Simulation summary

[DFT-LDA] orthorhombic AlMoTi2N2 (Imm2), at 4 gigapascals: V/N = 11.4 Å³ per atom
[r²SCAN+rVV10] orthorhombic Li2SOH2 (Pmn2_1): average electron effective mass = 0.72 m₀
[GGA-PBEsol] gamma-TiCu (P4/nmm), +3% shear strain between [100] and [001]: density of states within about 0.2 eV of the Fermi energy = 0.601 states/eV per atom, ⟨v_F⟩ = 3.878 10⁵ m/s, strain energy E_s = 3.898 meV atom⁻¹, σ_shear = 2.932 GPa
[GGA-PBEsol] zinc-blende SiGe, (110)-plane biaxial strain: +2.4% (remark: without LO-TO splitting): ω_max(Γ) = 396 cm^-1; vs experiment: Si0.5Ge0.5 (diamond-type random alloy, Fd-3m): highest zone-centre phonon 490 cm⁻¹ (film, 300 K, Raman scattering)
[r²SCAN+rVV10] monoclinic ScGaK2O4 (P2/m): V/N = 12.7 Å³ per atom
[rVV10] InGeS3 (C2/m): calculated bandgap energy = 0.53 eV
[GGA-PBEsol] hexagonal InAgHf (P6_3/mmc): density of states within about 0.2 eV of the Fermi energy = 0.689 states/eV per atom, polycrystalline shear modulus in the Voigt-Reuss-Hill approximation = 53.44 GPa, E_Hill = 138.9 GPa, C11 = 198.6 GPa, C12 = 94.11 GPa, C13 = 68.79 GPa
[HISS+SOC] cubic antiperovskite Sr3GeO: calculated bandgap energy = 0.37 eV
[rVV10] rhombohedral In3Te4 (R-3m), (0001)-plane biaxial strain: +1%: density of states within about 0.2 eV of the Fermi energy = 0.292 states/eV per atom, strain energy E_s = 1.155 meV atom⁻¹, half-trace of the in-plane stress tensor (compression negative) = 0.573 GPa
[r²SCAN] tetragonal Lu2Ba3O7 (I4/mmm): lowest Γ-point phonon frequency excluding acoustic modes (imaginary reported as negative) = 59.48 cm^-1
[LDA (VWN)] monoclinic Al2ScYN4 (C2/m): hole effective mass m_h* harmonically averaged over directions = 0.461 m₀
[r²SCAN] cubic LuBa2PO6 (Fm-3m), (001)-plane biaxial strain: +1.6%: calculated density = 7.439 g cm⁻³, average nearest-neighbor distance = 2.019 Å, smallest first-neighbour distance of barium = 2.831 Å, largest Ba–ligand distance in the first coordination shell = 2.869 Å, lattice strain perpendicular to the (001) planes = -1.159 %